DFT results

PET-OMat-S (machine-learned potential) run on tetragonal Sr4Ir4Ga2SiGe (#107) finished: E_form = -0.59 eV atom⁻¹
optB88-vdW run on tetragonal TaIr3 (#139) finished: E_form = -0.62 eV atom⁻¹
DFT-PBEsol run on rhombohedral RbBrCl2 (#166), (0001) plane strained biaxially by +2%, remaining dimensions unchanged (remark: doubtful) finished: hole effective mass (harmonic mean over directions) = 1.925 mₑ
DD-r2SCANH run on rhombohedral CsBiSSe (#160), biaxially strained by -0.8% in the (0001) plane finished: calculated band-gap energy = 2.12 eV
PET-OMat-S (machine-learned potential) run on rhombohedral Ba8InN4 (#166) finished: isotropic shear modulus μ (Hill approximation) = 6.35 GPa, E_Hill = 16.79 GPa, elastic constant C11 = 38.81 GPa, elastic constant C12 = 18.90 GPa, elastic constant C13 = 7.47 GPa, elastic constant C33 = 15.83 GPa
EAM (force field) run on sigma-Ta2Al, biaxially strained by +1.2% in the (110) plane finished: energy difference ΔE with respect to the unstrained lattice = 3.456 meV atom⁻¹, average of the two in-plane principal stresses (tension taken as positive) = 2.549 GPa
GW (G0W0@PBE) run on cubic Rb2SiF6 (#225), lattice parameters set to Cs2SiF6 values finished: calculated band-gap energy = 10.76 eV
DFT-r2SCAN run on tetragonal BaAgGa3 (#107), sheared by +3.38% between the [001] and [100] axes (remark: doubtful) finished: first-shell Ga bond distance (max.) = 2.725 Å
DFT-HSE06 run on orthorhombic Ti2W3O12 (#60) finished: largest on-site spin moment = 0.708 μ_B
DFT-HSE06 run on α-Ta2C (P-3m1), -4.5% biaxial strain in the (10-10) plane, other dimensions held finished: calculated band-gap energy = 0.00 eV; vs expt.: unstrained Ta2C (P-3m1): band gap 0 eV (a metal, no gap)
PET-OMat-S (machine-learned potential) run on trigonal BaYCu2Pb2 (#164) finished: lowest q = 0 optical phonon frequency ν_opt (minus sign if imaginary) = 59.94 cm⁻¹
MACE-MPA-0 (machine-learned potential) run on hexagonal MnOs6Ga (#187) finished: cell volume per atom = 13.9 A^3/atom
DFT-HSE06 run on orthorhombic H4Hg2N2BrCl (#25), biaxially strained by -2.4% in the (001) plane finished: first-shell H bond distance (max.) = 1.021 Å, strain along the (001) plane normal = 2.842 %
r2SCAN+D4 run on triclinic C6H8S4 (#1), under 4 GPa pressure finished: cell volume per atom = 10.6 A^3/atom
DFT-PBEsol run on monoclinic W5Te8 (#12), [001] axis strained uniaxially by -1.5% finished: calculated band-gap energy = 0.00 eV
rev-vdW-DF2 run on hexagonal TaW3S2Se6 (#187) finished: E_form = -0.69 eV atom⁻¹
DFT-r2SCAN run on orthorhombic Ti2ZrTaW4Si4 (#38), lattice parameters set to Hf2ZrTaW4Si4 values finished: K0 = 186 GPa
MACE-MPA-0 (machine-learned potential) run on CaSc2Zn6 (P6/mmm) finished: E_form = -0.31 eV atom⁻¹
MS2 run on cubic K3TeO4F (#215) finished: calculated band-gap energy = 3.60 eV
PET-MAD-S 1.6+D3(BJ) (machine-learned potential) run on triclinic C6H8O4 (#1) finished: cell volume per atom = 8.8 A^3/atom; vs expt.: volume 9.21 Å³/atom (293 K, diffraction)
PBEsol+DMFT run on Sn3CoNi12 (P4/mmm) finished: largest local d moment surviving at long times in the paramagnet = 1.517 μ_B, maximum short-time (τ = 0) d-shell moment = 1.834 μ_B
DFT-r2SCAN run on monoclinic VMo2S4 (#12) finished: density of states within about 0.2 eV of the Fermi energy = 0.332 states/eV per atom, spin polarization near EF = 27.64 %, largest on-site spin moment = 1.930 μ_B
DFT-r2SCAN run on Zr6PdBi2 (P-62m) finished: calculated band-gap energy = 0.00 eV
PBEsol+DMFT run on trigonal Zr3Pt2NiGe3 (#156), biaxially strained by -1% in the (11-20) plane finished: largest local d moment surviving at long times in the paramagnet = 0.016 μ_B, maximum short-time (τ = 0) d-shell moment = 1.017 μ_B
DFT-PBEsol run on monoclinic Sr2GeS4 (#11) finished: cell volume per atom = 24.3 A^3/atom
HLE17 run on orthorhombic Cs2PdTe2 (#71) finished: calculated lowest direct band-gap energy E_dir = 1.410 eV
HSE12 run on tetragonal In5AsSb4 (#82) finished: calculated band-gap energy = 0.50 eV
HSE06+BSE run on trigonal BaNbSbO6 (#149) finished: binding energy of the lowest Q = 0 exciton = 0.925 eV, reflectance at 589 nm = 11.96 %, refractive index at 589 nm = 2.057
MACE-MPA-0 (machine-learned potential) run on Cd3MgS2Te2 (R3m) finished: isotropic shear modulus μ (Hill approximation) = 14.36 GPa, E_Hill = 38.59 GPa, elastic constant C11 = 63.89 GPa, elastic constant C12 = 30.19 GPa, elastic constant C13 = 27.70 GPa, elastic constant C33 = 72.41 GPa
DFT-HSE06 run on tetragonal TaMn4Al3 (#123) finished: calculated band-gap energy = 0.00 eV
DFT-PBEsol run on monoclinic In3GaTeS3 (#6), biaxially strained by +0.5% in the (001) plane finished: energy difference ΔE with respect to the unstrained lattice = 0.185 meV atom⁻¹, average of the two in-plane principal stresses (tension taken as positive) = 0.312 GPa
DFT-r2SCAN run on tetragonal GaBSi4Sb2 (#82) finished: cell volume per atom = 21.3 A^3/atom